revTPSS run on CdSnS2 (R3m) (remark: doubtful: it includes the strain energy of another functional's geometry) finished: ΔHf = -0.30 eV/atom
vdW-DF run on Co, (111) slab, roughly 10 angstroms thick finished: net spin moment = 1.63 Bohr magnetons per atom
WC run on Fe-Co-Pd compound Fe2CoPd (P4/mmm), (110) slab, slab thickness = 7.8 Å finished: net spin moment = 2.02 Bohr magnetons per atom
DFT (PBEsol) run on titanium tin sulfide (TiSnS4) (Imma), (110) slab, slab thickness = 5.0 Å finished: computed bandgap energy = 0.73 eV
HSE06@PBE run on magnesium sulfide (MgS) (P63mc), (10-10) slab, slab thickness = 10.5 Å finished: computed bandgap energy = 1.37 eV
DFT (PBEsol) run on K3SbSe4 (R3c) finished: hole effective mass (harmonic mean over directions) = 1.201 m_0
DFT (PBEsol) run on C11b NbSi2, Mo_Nb defect, 1-in-9 replacement finished: DOS near EF (about ±0.4 eV) = 0.317 states/eV per atom
DFT (PBE) run on Ga2NAs (P3m1), V_N^{0} defect (site 2 of 2), calculated in a cell of 32 atoms (remark: doubtful: the moment doesn't fit the electron count, so bands are partly filled on this k-mesh) finished: net magnetic moment of the simulation cell (spin only) = 0.629 μ_B, largest atomic spin magnetic moment = 0.043 μ_B
DFT (PBE) run on CdSiP2, (11-20) film, about 8 Å thick (on the ordered crystal's own axes) finished: valence band maximum below the vacuum level = 5.15 eV
DFT (PBE) run on palladium nickel silicide (PdNiSi2) (P21/m), (001) slab, slab thickness = 5.9 Å finished: surface energy γ = 1.63 J/m^2
DFT (r2SCAN) run on ordered SnGe0.5Si1.5N4 (C2), Ge_Si^{0} defect (site 1 of 2), 28-atom cell, chemical potentials of the pure elements (remark: doubtful: it includes the strain energy of another functional's geometry) finished: formation energy E_f = 2.46 eV
DFT (r2SCAN) run on Ga3AlN4 (Cm), (010) surface, 6.3 Å film finished: computed Eg (direct) = 2.495 eV [expt.: Ga3AlN4 (alloy, P63mc): band gap 3.95 eV (film, 106 nm, 300 K, spectroscopic ellipsometry)]
DFT (PBE) run on VScNO (R3m), (11-20) slab, slab thickness = 9.0 Å (remark: doubtful) finished: electron work function = 2.17 eV
DFT (PBEsol) run on PtNiGe (Pmmn), (100) surface, 4.2 Å film (remark: doubtful) finished: DOS near EF (about ±0.2 eV) = 0.612 states/eV per atom
HSE03 run on InSbSeTe2 (R3m), two-dimensional crystal, number of layers: 1 (remark: doubtful) finished: electron affinity (EA) = 4.75 eV
DFT (PBEsol) run on ordered Si0.5Ge2.5N4 (I-4) finished: bulk modulus K = 205 GPa
PBE+D3 run on ordered Ge0.25Si0.75O2 (P-4), Ga_Si defect (site 1 of 2), 1-in-6 replacement finished: net magnetic moment of the simulation cell (spin only) = 1 μ_B, largest atomic spin magnetic moment = 0.267 μ_B
DFT (r2SCAN) run on ordered InP0.5As0.5 (R3m), (11-20) slab, slab thickness = 6.4 Å finished: valence band maximum below the vacuum level = 5.28 eV
PW91 run on Zn2SnGeN4 (Pc) (remark: doubtful: it includes the strain energy of another functional's geometry) finished: ΔHf = -0.06 eV/atom
DFT (LDA) run on orthorhombic GeSe, two-dimensional crystal, number of layers: 1 finished: computed bandgap energy = 1.15 eV [expt.: GeSe (Pnma): band gap 1.26 eV (nanostructure, 4 layers, diffuse reflectance)]
DFT (r2SCAN) run on GaAl3As4 (P-3m1) finished: DOS near EF (about ±0.4 eV) = 0.257 states/eV per atom
DFT (PBEsol) run on NaLi3I4 (Pm-3m) finished: mean atomic volume = 27.7 A^3/atom
DFT (PBE) run on 6H-ZnS (P63mc), (10-10) slab, slab thickness = 11.1 Å finished: mean distance to the closest neighbouring atom = 2.268 Å, z_max − z_min of the slab's atomic positions = 10.52 Å, smallest interatomic separation = 2.106 Å
rigid-ion Morse (force field) run on hexagonal GeO2 finished: mean atomic volume = 16.6 A^3/atom [expt.: volume 13.54 Å³/atom (298 K, diffraction)]
HSE06@PBE run on perovskite MgGeO3 (Pnma), (001) surface, 7.4 Å film finished: computed Eg (direct) = 3.460 eV [expt.: bulk MgGeO3 (Pbca): optical gap 5.68 eV (polycrystal, 295 K, diffuse reflectance)]
PET-OMat-S (machine-learned potential) run on cobalt nickel silicide (CoNiSi2) (P21), (100) slab, slab thickness = 13.2 Å finished: surface energy γ = 1.66 J/m^2
DFT (PBE) run on ordered Al1.5In0.5PO5 (P1) (remark: doubtful: it includes the strain energy of another functional's geometry) finished: alloy formation enthalpy from the P-1 parent compounds In2PO5 and Al2PO5 = -113.4 meV atom⁻¹
DFT (PBE) run on Cd3ZnTe4 (P3m1), neutral Cd-on-Zn antisite, 32-atom cell, from the pure elements finished: formation energy E_f = -0.11 eV
RPBE run on Ni2YB2C (I4/mmm), (100) slab, slab thickness = 7.0 Å finished: electron work function = 3.92 eV
DFT (PBEsol) run on calcium palladium germanide (Ca2Pd3Ge) (R-3m), Pd_Ge^{0} defect, 24-atom cell, chemical potentials of the pure elements finished: formation energy E_f = 0.56 eV
PBE+D3(BJ) run on ordered In0.75Ga0.25Se0.75S0.25 (Pm), two-dimensional crystal, number of layers: 1 finished: ΔHf = -0.45 eV/atom
DFT (PBE) run on Sr2OS (R-3m), (11-20) slab, slab thickness = 7.8 Å finished: electron affinity (EA) = 1.89 eV